{"formula": "gamma-silver sulfoiodide", "xc": "DFT (r2SCAN)", "centre wavenumber of the strongest Raman band [cm-1]": 69, "percentage of the total Raman spectral area in the strongest line": 34, "scattering efficiency of the strongest Raman line [×10⁻⁹ per cm per sr]": 1500, "total Raman scattering efficiency [×10⁻⁹ per cm per sr]": 4400, "mean ε∞": 7.36}
{"formula": "MgAl2Te4", "sg": "I-4", "xc": "r2SCAN+rVV10 and r2SCAN", "centre wavenumber of the strongest Raman band [cm-1]": 98, "percentage of the total Raman spectral area in the strongest line": 59, "scattering efficiency of the strongest Raman line [×10⁻⁹ per cm per sr]": 2900, "total Raman scattering efficiency [×10⁻⁹ per cm per sr]": 4900, "mean ε∞": 6.35}
{"formula": "Mg2HgZnSe4", "sg": "I-42m", "xc": "r2SCAN+rVV10 and r2SCAN", "centre wavenumber of the strongest Raman band [cm-1]": 166, "percentage of the total Raman spectral area in the strongest line": 75, "scattering efficiency of the strongest Raman line [×10⁻⁹ per cm per sr]": 700, "total Raman scattering efficiency [×10⁻⁹ per cm per sr]": 930, "mean ε∞": 5.93}
{"formula": "SrBi₂Al₂O₇", "sg": "R32, rhombohedral", "xc": "DFT (r2SCAN)", "centre wavenumber of the strongest Raman band [cm-1]": 639, "percentage of the total Raman spectral area in the strongest line": 34, "scattering efficiency of the strongest Raman line [×10⁻⁹ per cm per sr]": 200, "total Raman scattering efficiency [×10⁻⁹ per cm per sr]": 600, "mean ε∞": 3.43}
{"formula": "CuPt-ordered GaAs₀.₅P₀.₅", "xc": "DFT (r2SCAN)", "centre wavenumber of the strongest Raman band [cm-1]": 273, "percentage of the total Raman spectral area in the strongest line": 35, "scattering efficiency of the strongest Raman line [×10⁻⁹ per cm per sr]": 700, "total Raman scattering efficiency [×10⁻⁹ per cm per sr]": 2000, "mean ε∞": 10.33}
{"formula": "Tl3VSe4", "sg": "I-43m", "xc": "r2SCAN+rVV10 and r2SCAN", "centre wavenumber of the strongest Raman band [cm-1]": 99, "percentage of the total Raman spectral area in the strongest line": 80, "scattering efficiency of the strongest Raman line [×10⁻⁹ per cm per sr]": 28000, "total Raman scattering efficiency [×10⁻⁹ per cm per sr]": 35000, "mean ε∞": 8.59}
{"formula": "titanite-type NaTiO(PO₄)", "xc": "DFT (r2SCAN)", "centre wavenumber of the strongest Raman band [cm-1]": 569, "percentage of the total Raman spectral area in the strongest line": 22, "scattering efficiency of the strongest Raman line [×10⁻⁹ per cm per sr]": 1500, "total Raman scattering efficiency [×10⁻⁹ per cm per sr]": 6900, "mean ε∞": 3.73}
{"formula": "SrCaZnAsP", "sg": "Cmc2₁, orthorhombic", "xc": "DFT (r2SCAN)", "centre wavenumber of the strongest Raman band [cm-1]": 247, "percentage of the total Raman spectral area in the strongest line": 15, "scattering efficiency of the strongest Raman line [×10⁻⁹ per cm per sr]": 350, "total Raman scattering efficiency [×10⁻⁹ per cm per sr]": 2400, "mean ε∞": 8.68}
{"formula": "La₄O₄Se₃", "sg": "Amm2, orthorhombic", "xc": "DFT (r2SCAN)", "centre wavenumber of the strongest Raman band [cm-1]": 206, "percentage of the total Raman spectral area in the strongest line": 75, "scattering efficiency of the strongest Raman line [×10⁻⁹ per cm per sr]": 160000, "total Raman scattering efficiency [×10⁻⁹ per cm per sr]": 210000, "mean ε∞": 7.12}
{"formula": "ordered Cd₀.₈₇₅Zn₀.₁₂₅Te", "sg": "F4̄3m, cubic", "xc": "r2SCAN+rVV10 and r2SCAN", "centre wavenumber of the strongest Raman band [cm-1]": 107, "percentage of the total Raman spectral area in the strongest line": 34, "scattering efficiency of the strongest Raman line [×10⁻⁹ per cm per sr]": 100, "total Raman scattering efficiency [×10⁻⁹ per cm per sr]": 310, "mean ε∞": 7.56}
{"formula": "double perovskite Ba₂MgTeO₆", "xc": "DFT (r2SCAN)", "centre wavenumber of the strongest Raman band [cm-1]": 717, "percentage of the total Raman spectral area in the strongest line": 67, "scattering efficiency of the strongest Raman line [×10⁻⁹ per cm per sr]": 270, "total Raman scattering efficiency [×10⁻⁹ per cm per sr]": 410, "mean ε∞": 3.75}
{"formula": "BaCaMgSbP", "sg": "Cmc2₁, orthorhombic", "xc": "r2SCAN+rVV10 and r2SCAN", "centre wavenumber of the strongest Raman band [cm-1]": 292, "percentage of the total Raman spectral area in the strongest line": 23, "scattering efficiency of the strongest Raman line [×10⁻⁹ per cm per sr]": 930, "total Raman scattering efficiency [×10⁻⁹ per cm per sr]": 4100, "mean ε∞": 8.25}
{"formula": "Ag₂AlSbS₄", "sg": "P1, triclinic", "xc": "DFT (r2SCAN)", "centre wavenumber of the strongest Raman band [cm-1]": 265, "percentage of the total Raman spectral area in the strongest line": 13, "scattering efficiency of the strongest Raman line [×10⁻⁹ per cm per sr]": 1900, "total Raman scattering efficiency [×10⁻⁹ per cm per sr]": 14000, "mean ε∞": 7.44}
{"formula": "AgIn₄AlSe₈", "sg": "P4̄2m, tetragonal", "xc": "r2SCAN+rVV10 and r2SCAN", "centre wavenumber of the strongest Raman band [cm-1]": 159, "percentage of the total Raman spectral area in the strongest line": 22, "scattering efficiency of the strongest Raman line [×10⁻⁹ per cm per sr]": 2900, "total Raman scattering efficiency [×10⁻⁹ per cm per sr]": 13000, "mean ε∞": 6.91}
{"formula": "BeS (beryllium monosulfide)", "sg": "R3m, rhombohedral", "xc": "DFT (r2SCAN)", "centre wavenumber of the strongest Raman band [cm-1]": 564, "percentage of the total Raman spectral area in the strongest line": 51, "scattering efficiency of the strongest Raman line [×10⁻⁹ per cm per sr]": 57, "total Raman scattering efficiency [×10⁻⁹ per cm per sr]": 110, "mean ε∞": 4.94}
{"formula": "SrGa₄O₇", "sg": "C2/c, monoclinic", "xc": "DFT (r2SCAN)", "centre wavenumber of the strongest Raman band [cm-1]": 513, "percentage of the total Raman spectral area in the strongest line": 35, "scattering efficiency of the strongest Raman line [×10⁻⁹ per cm per sr]": 64, "total Raman scattering efficiency [×10⁻⁹ per cm per sr]": 180, "mean ε∞": 3.11}
{"formula": "Sr₂Zr₇O₁₆", "sg": "R3̄, rhombohedral", "xc": "DFT (r2SCAN)", "centre wavenumber of the strongest Raman band [cm-1]": 309, "percentage of the total Raman spectral area in the strongest line": 10, "scattering efficiency of the strongest Raman line [×10⁻⁹ per cm per sr]": 58, "total Raman scattering efficiency [×10⁻⁹ per cm per sr]": 550, "mean ε∞": 4.47}
{"formula": "Be2TeSe", "sg": "I-42d", "xc": "DFT (r2SCAN)", "centre wavenumber of the strongest Raman band [cm-1]": 472, "percentage of the total Raman spectral area in the strongest line": 35, "scattering efficiency of the strongest Raman line [×10⁻⁹ per cm per sr]": 290, "total Raman scattering efficiency [×10⁻⁹ per cm per sr]": 840, "mean ε∞": 6.32}
{"formula": "AgMg₂InSe₄", "sg": "I4̄2m, tetragonal", "xc": "r2SCAN+rVV10 and r2SCAN", "centre wavenumber of the strongest Raman band [cm-1]": 187, "percentage of the total Raman spectral area in the strongest line": 34, "scattering efficiency of the strongest Raman line [×10⁻⁹ per cm per sr]": 1100, "total Raman scattering efficiency [×10⁻⁹ per cm per sr]": 3400, "mean ε∞": 5.60}
{"formula": "tetragonal lanthanum oxide fluoride", "sg": "P4/nmm, tetragonal", "xc": "DFT (r2SCAN)", "centre wavenumber of the strongest Raman band [cm-1]": 430, "percentage of the total Raman spectral area in the strongest line": 29, "scattering efficiency of the strongest Raman line [×10⁻⁹ per cm per sr]": 100, "total Raman scattering efficiency [×10⁻⁹ per cm per sr]": 360, "mean ε∞": 3.38}
{"formula": "scheelite-type YVO4", "sg": "I41/a", "xc": "DFT (r2SCAN)", "centre wavenumber of the strongest Raman band [cm-1]": 847, "percentage of the total Raman spectral area in the strongest line": 36, "scattering efficiency of the strongest Raman line [×10⁻⁹ per cm per sr]": 590, "total Raman scattering efficiency [×10⁻⁹ per cm per sr]": 1600, "mean ε∞": 4.60}
{"formula": "Al₂Se₃ (dialuminum triselenide)", "sg": "Cc, monoclinic", "xc": "DFT (r2SCAN)", "centre wavenumber of the strongest Raman band [cm-1]": 153, "percentage of the total Raman spectral area in the strongest line": 46, "scattering efficiency of the strongest Raman line [×10⁻⁹ per cm per sr]": 920, "total Raman scattering efficiency [×10⁻⁹ per cm per sr]": 2000, "mean ε∞": 5.34}
{"formula": "alpha-cristobalite GeO2", "sg": "P41212", "lab value": "GeO2 (P42/mnm): electronic permittivity = 4.1 (in the basal plane)", "xc": "DFT (r2SCAN)", "centre wavenumber of the strongest Raman band [cm-1]": 435, "percentage of the total Raman spectral area in the strongest line": 70, "scattering efficiency of the strongest Raman line [×10⁻⁹ per cm per sr]": 260, "total Raman scattering efficiency [×10⁻⁹ per cm per sr]": 370, "mean ε∞": 2.78}
{"formula": "Ba(PF₆)₂ (barium hexafluorophosphate)", "sg": "P4̄m2, tetragonal", "xc": "r2SCAN+rVV10 and r2SCAN", "centre wavenumber of the strongest Raman band [cm-1]": 713, "percentage of the total Raman spectral area in the strongest line": 54, "scattering efficiency of the strongest Raman line [×10⁻⁹ per cm per sr]": 23, "total Raman scattering efficiency [×10⁻⁹ per cm per sr]": 43, "mean ε∞": 1.83}